First-principles data

| Formula | Space group | System | lab value | Functional | Remark | Result |
|---|---|---|---|---|---|---|
| Pb₂Sn₂Se₂TeS | Cm, No. 8 | under uniaxial strain of +1.6% in the [010] direction | - | r2SCAN0 | - | volume 29.6 Å³ per atom |
| TlTaF6 | R-3m | - | - | GGA-PBEsol | - | ε∞ (isotropic average) 2.524; polarization-averaged long-wavelength refractive index 1.589; double refraction (ne − no) 0.028 |
| OsB | P-6m2 | - | bulk modulus = 431 GPa (powder) | GGA-PBEsol | - | B0 384 GPa |
| In3Ga2P2Sb3 | C2 | - | - | HSE | - | theoretical bandgap energy 0.82 eV |
| Ba₂Mg₃In | R3̄m, No. 166 | - | - | OFR2 | - | DOS within ~0.2 eV of EF 0.834 states/eV per atom |
| zirconium disulphide | R3̄m, No. 166 | at 2 GPa | - | HSE06+D3(BJ) | - | volume 21.0 Å³ per atom |
| Ag₂GaBO₄ | I4̄, No. 82 | - | - | N12-SX | - | lowest zone-centre optic mode frequency (negative when imaginary) 73.98 cm⁻¹ |
| IrPd₃Zn₄ | P4/mmm, No. 123 | - | - | BLYP | - | DOS within ~0.2 eV of EF 0.246 states/eV per atom |
| Ti3Mo2Zn | P4/mmm | - | - | GGA-PBEsol | - | ρλ along the c-axis 11.63 10⁻¹⁶ Ω m² |
| V₄Rh | I4/m, No. 87 | - | - | SevenNet-l3i5 (machine-learned potential) | - | Hill shear modulus 38.85 GPa; Hill-averaged Young's modulus 108.5 GPa; c11 221.3 GPa; c12 139.9 GPa; c13 160.3 GPa; c33 214.2 GPa |
| beryllium monoxide | I4/m, No. 87 | - | BeO (wurtzite, P63mc): band gap = 10.59 eV | DD-RSH-CAM | - | theoretical Eg (direct) 10.81 eV |
| CSe | Pnma, No. 62 | at 1 GPa | - | rVV10 | - | lowest zone-centre optic mode frequency (negative when imaginary) -65.92 cm⁻¹ |
| TaFePtPd | I4̄m2, No. 119 | under biaxial strain of -1% in the (001) plane | - | r²SCAN | - | DOS within ~0.2 eV of EF 0.672 states/eV per atom; avg. Fermi velocity vF 3.029 10⁵ m/s; spin polarization around the Fermi energy -57.27 %; largest single-site spin moment (m_max) 2.600 μB; strain energy Es 3.065 meV/atom; average in-plane stress (tensile positive) -3.466 GPa |
| KInCl2 | R-3m | - | - | HSE | - | volumetric mass density 2.219 g/cm3; avg. NN distance rNN 2.875 Å; lattice parameter a 4.661 Å; lattice constant c 26.82 Å; average distance from the In site to its 2 nearest neighbors 2.773 Å |
| Ti₄S₃O₃ | C2, No. 5 | - | - | HSE | doubtful | theoretical bandgap energy 1.39 eV |
| MgAg₂SiSe₄ | I4̄, No. 82 | - | - | PET-OMat-S (machine-learned potential) | - | Hill shear modulus 15.85 GPa; Hill-averaged Young's modulus 42.83 GPa; c11 63.19 GPa; c12 41.06 GPa; c13 40.71 GPa; c33 59.66 GPa |
| wolframite indium orthotantalate | - | - | - | HSE12s | - | theoretical Eg (direct) 5.929 eV |
| MgCdO₂ | R3m, No. 160 | under biaxial strain of +2.4% in the (0001) plane | - | rVV10 | - | volume 15.0 Å³ per atom |
| AcAlF₆ | R3̄m, No. 166 | at 8 GPa | - | GGA-PBEsol | - | lowest zone-centre optic mode frequency (negative when imaginary) -81.00 cm⁻¹; ε∞ (isotropic average) 2.592; polarization-averaged long-wavelength refractive index 1.610; double refraction (ne − no) 0.016 |
| FrK₃F₄ | Cmmm, No. 65 | - | - | HSE | - | theoretical Eg (direct) 7.150 eV |
| Bi₂N | I4₁/amd, No. 141 | - | - | HSE | - | ΔEf 0.83 eV atom⁻¹ |
| aluminum monophosphide | P4₂/mnm, No. 136 | under biaxial strain of +1% in the (100) plane | unstrained AlP (F-43m): smallest direct gap = 3.62 eV (experimental value from Madelung's handbook) | DFT-LDA | - | theoretical Eg (direct) 1.562 eV |
| Rb₄SeTe | P4/mmm, No. 123 | at the lattice parameters of K₄SeTe | - | PBEsol+D3(BJ) | - | theoretical bandgap energy 1.96 eV |
| Ni3AuSn2 | P-3m1 | - | - | r²SCAN | - | ΔEf -0.06 eV atom⁻¹ |